Simulation summary

Mg3Fe8Al (space group P3m1) by r²SCAN -> compression modulus 100 GPa
LiBa2Sn6 (space group Cmmm) by r²SCAN -> calculated density 5.74 g/cm^3, energy relative to competing phases 132 meV per atom, atomisation energy per atom 3.21 eV per atom, DOS at E_F 0.51 per eV per atom
BaLa2O2 (space group P3m1) by r²SCAN -> maximum magnetic moment on an individual atom 0.19 Bohr magnetons, saturation magnetic polarisation J_s 0.00 T, magnitude of the spin polarization at the Fermi level 0.00 %, ferromagnetic stabilization energy relative to the lowest competing magnetic order -10.3 meV per magnetic atom
Nb8Tc (space group I4/mmm), (110)-oriented surface by r²SCAN -> work function 4.59 eV
MnFeGaO4 (space group Imma) by r2SCAN+U -> average volume per atom 10.8 Å³/atom
Ca2ZnO3 (space group P-3m1) by r²SCAN -> average volume per atom 12.2 Å³/atom
TiP-type ZrAs, (10-11)-oriented surface by r²SCAN -> E_surf 1.35 J/m2
double perovskite Ca2MnReO6 (space group P21/c) by HSE -> calculated smallest direct gap 1.45 eV
BaTbCuO2(BO3) (space group P4bm) by r2SCAN+U -> calculated density 6.79 g/cm^3, energy relative to competing phases -11 meV per atom
Gd2MgO4 (space group Pnma) by HSE -> calculated smallest direct gap 4.59 eV, calculated band gap in the presence of spin-orbit coupling 4.59 eV
CaY3In4 (space group R-3m) by r2SCAN with the coupling to phonons -> γ (r2SCAN, with SOC correction if any) 14.97 mJ/(mol K²)
Fe3GeTe2 (space group P63/mmc) by r²SCAN (remark: the magnetic order is undecided) -> maximum magnetic moment on an individual atom 2.80 Bohr magnetons, saturation magnetic polarisation J_s 0.68 T, magnitude of the spin polarization at the Fermi level 28 %, ferromagnetic stabilization energy relative to the lowest competing magnetic order 4 meV per magnetic atom; vs expt.: ordered moment = 1.625 μB (for Fe, saturation moment per Fe at 0 K), saturation moment per atom = 0.7391 μB (2 K, vibrating-sample magnetometry)